First-principles data

When GeSi₂ in Cm is calculated with PBE0, the calculated largest spacing between adjacent energy levels near the Fermi level is 1.807 eV and the calculated electronic gap between occupied and empty levels is 1.807 eV.
When As substituting for S (site 1 of 2) in Mg2SSe in P3m1 (1 in 8) is calculated with HSEsol, the calculated largest spacing between adjacent energy levels near the Fermi level is 1.867 eV, the calculated electronic gap between occupied and empty levels is 0.922 eV, the net spin magnetic moment per cell is 1 μB and the highest spin moment of any atom is 0.325 μB.
We ran PBE0 on neutral S on the Hf site (SHf) in hafnium tin sulfide HfSnS₄ in P-3m1 (24-atom cell) and found that its calculated largest spacing between adjacent energy levels near the Fermi level is 2.754 eV and its calculated electronic gap between occupied and empty levels is 2.754 eV.
When Sc3InN4 in I4/mmm is calculated with DFT (LDA), the calculated largest spacing between adjacent energy levels near the Fermi level is 0.534 eV and the calculated electronic gap between occupied and empty levels is 0.534 eV.
When Sn₃GeO₈ in P2 is calculated with DFT-HSE06, the calculated largest spacing between adjacent energy levels near the Fermi level is 3.024 eV and the calculated electronic gap between occupied and empty levels is 3.024 eV.
When neutral Cu on the In site (CuIn) in scandium copper indium oxide ScCu₂InO₄ in P-3m1 (under -1% of biaxial strain in the (0001) plane, 32-atom cell) is calculated with HSE03, the calculated largest spacing between adjacent energy levels near the Fermi level is 1.177 eV, the calculated electronic gap between occupied and empty levels is 0.463 eV, the net spin magnetic moment per cell is 2 μB and the highest spin moment of any atom is 0.981 μB.
We ran r2SCAN0 on SnSi2CGe2 in P3m1 (under -2% of biaxial strain in the (0001) plane (on the ordered crystal's own axes)) and found that its calculated largest spacing between adjacent energy levels near the Fermi level is 0.896 eV and its calculated electronic gap between occupied and empty levels is 0.896 eV.
When the indium aluminum oxide InAlO₃ in R3m is calculated with HSE06@PBE, the calculated largest spacing between adjacent energy levels near the Fermi level is 3.630 eV and the calculated electronic gap between occupied and empty levels is 3.630 eV.
When As at the Te position (AsTe) in SbScSe₂Te in R3m (1 in 7) is calculated with r2SCAN+D3(BJ)-ATM, the calculated largest spacing between adjacent energy levels near the Fermi level is 0.457 eV and the calculated electronic gap between occupied and empty levels is 0.000 eV.
We ran DFT (LDA) on the sodium beryllium arsenide NaBeAs in P6₃/mmc and found that its calculated largest spacing between adjacent energy levels near the Fermi level is 1.326 eV and its calculated electronic gap between occupied and empty levels is 1.326 eV.
When a neutral Cl vacancy (3-fold site) in orthorhombic BaCl2 in Pnma (24-atom cell) is calculated with DFT-PBEsol, the calculated largest spacing between adjacent energy levels near the Fermi level is 4.005 eV and the calculated electronic gap between occupied and empty levels is 0.487 eV.
When HfZr3O8 in I-42m is calculated with revPBE, the calculated largest spacing between adjacent energy levels near the Fermi level is 4.152 eV and the calculated electronic gap between occupied and empty levels is 4.152 eV.
We ran DFT-PBEsol on alpha-germanium monotelluride (under +1.6% of biaxial strain in the (0001) plane) and found that its calculated largest spacing between adjacent energy levels near the Fermi level is 0.490 eV and its calculated electronic gap between occupied and empty levels is 0.490 eV. When unstrained GeTe (R3m) is measured, the optical gap is 0.8 eV (crystalline, approximate absorption edge, probably Burstein-shifted above the true gap).
When GeSi₃ in P-3m1 is calculated with DFT-HSE06, the calculated largest spacing between adjacent energy levels near the Fermi level is 0.991 eV and the calculated electronic gap between occupied and empty levels is 0.991 eV.
We ran HSEsol on Sb at the As position (SbAs) in Al₃P₂As in P3m1 (1 in 4) and found that its calculated largest spacing between adjacent energy levels near the Fermi level is 1.501 eV and its calculated electronic gap between occupied and empty levels is 1.501 eV.
When neutral As on the Ga site (AsGa) (next to 4 Sb) in Ga₂AlAsSb₂ in Imm2 (30-atom cell) is calculated with DFT-PBE, the calculated largest spacing between adjacent energy levels near the Fermi level is 0.242 eV and the calculated electronic gap between occupied and empty levels is 0.242 eV.
When the tantalum niobium oxide TaNbO₅ in Pm is calculated with SCAN, the calculated largest spacing between adjacent energy levels near the Fermi level is 2.268 eV and the calculated electronic gap between occupied and empty levels is 2.268 eV.
When stannite copper cadmium tin selenide in I-42m is calculated with B3LYP (remark: doubtful), the calculated largest spacing between adjacent energy levels near the Fermi level is 0.829 eV. Experiment gives it a band gap of 0.9 eV.
We ran DFT-r2SCAN on Sb substituting for Te in wurtzite MgTe in P63mc (1 in 18) and found that its calculated largest spacing between adjacent energy levels near the Fermi level is 2.570 eV and its calculated electronic gap between occupied and empty levels is 0.000 eV. Experimentally, undoped MgTe (β, wurtzite, P63mc) has a band gap of 3.49 eV (direct).
When Sb substituting for Zr in Ba2ZrTiO6 in Fm-3m (1 in 4) is calculated with DFT-PBE, the calculated largest spacing between adjacent energy levels near the Fermi level is 1.183 eV and the calculated electronic gap between occupied and empty levels is 0.000 eV. In experiments on undoped Ba2ZrTiO6 (alloy, Pm-3m), the band gap is 3.3 eV (diffuse reflectance).
When the neutral Ga vacancy (VGa) in Ga₂Al₂SbPAs₂ in Fmm2 (32-atom cell) is calculated with DFT-HSE06 (remark: doubtful), the calculated largest spacing between adjacent energy levels near the Fermi level is 1.106 eV, the net spin magnetic moment per cell is 0.252 μB and the highest spin moment of any atom is 0.060 μB.
We ran HSE06@PBE on a neutral O self-interstitial (Oᵢ) in Sn₂GeSiO₈ in Cmm2 (48-atom cell) and found that its calculated largest spacing between adjacent energy levels near the Fermi level is 3.477 eV and its calculated electronic gap between occupied and empty levels is 3.477 eV.
When rock-salt ZnO in Fm-3m is calculated with PBE0@PBE, the calculated largest spacing between adjacent energy levels near the Fermi level is 3.465 eV and the calculated electronic gap between occupied and empty levels is 3.465 eV. In the lab, ZnO (P63mc) shows a band gap of 3.37 eV (powder, 10 K, photoluminescence).
When InGaAlAs3 in P3m1 is calculated with DFT-HSE06, the calculated largest spacing between adjacent energy levels near the Fermi level is 0.767 eV and the calculated electronic gap between occupied and empty levels is 0.767 eV.
When a neutral In-on-Ga antisite (site 1 of 3) in InGaAs2 in P1 (24-atom cell) is calculated with DFT-r2SCAN, the calculated largest spacing between adjacent energy levels near the Fermi level is 0.265 eV and the calculated electronic gap between occupied and empty levels is 0.265 eV. In experiments on undoped Ga0.5In0.5As (alloy, F-43m), the band gap is 0.81 eV.
When the cadmium mercury sulfide CdHgS₂ in P3m1 is calculated with revPBE, the calculated largest spacing between adjacent energy levels near the Fermi level is 0.325 eV and the calculated electronic gap between occupied and empty levels is 0.325 eV.
When Fe at the Ti position (FeTi) in orthorhombic barium titanium oxide (under +0.5% of biaxial strain in the (001) plane, 1 in 6) is calculated with DFT-PBE, the calculated largest spacing between adjacent energy levels near the Fermi level is 0.739 eV and the calculated electronic gap between occupied and empty levels is 0.739 eV. In the lab, undoped BaTiO3 (tetragonal perovskite) shows a band gap of 3.2 eV (approximate value).
When C substituting for N (site 2 of 4) in Sc5AlN6 in P2/m (1 in 12) is calculated with DFT-r2SCAN, the calculated largest spacing between adjacent energy levels near the Fermi level is 0.202 eV and the calculated electronic gap between occupied and empty levels is 0.000 eV.
We ran DFT-HSE06 on Fe substituting for Zn (site 1 of 3) in MgZn3O4 in P3m1 (1 in 12) (remark: doubtful) and found that its calculated largest spacing between adjacent energy levels near the Fermi level is 1.591 eV. Experiment gives MgZn3O4 (alloy, P63mc) a band gap of 3.83 eV (film, optical absorption).
When ScAl3N4 in Pm-3m is calculated with HSEsol, the calculated largest spacing between adjacent energy levels near the Fermi level is 3.373 eV and the calculated electronic gap between occupied and empty levels is 3.373 eV.
When Sn₂Ge₂SSe₃ in Pm is calculated with rVV10, the calculated largest spacing between adjacent energy levels near the Fermi level is 0.753 eV and the calculated electronic gap between occupied and empty levels is 0.753 eV.
When the neutral O vacancy (VO) (site 6 of 6) in gallium aluminum oxide Ga₃AlO₆ in Cm (30-atom cell) is calculated with HSE06@PBE, the calculated largest spacing between adjacent energy levels near the Fermi level is 3.180 eV and the calculated electronic gap between occupied and empty levels is 3.180 eV. Experimentally, Al0.5Ga1.5O3 (alloy, monoclinic beta, C2/m) has a band gap of 5.15 eV (film, XPS energy loss onset).